DFT results

## iridarsenite (IrAs2)
revPBE results
average volume per atom: 18.2 Å³ per atom
experiment: volume 17.34 Å³/atom (diffraction)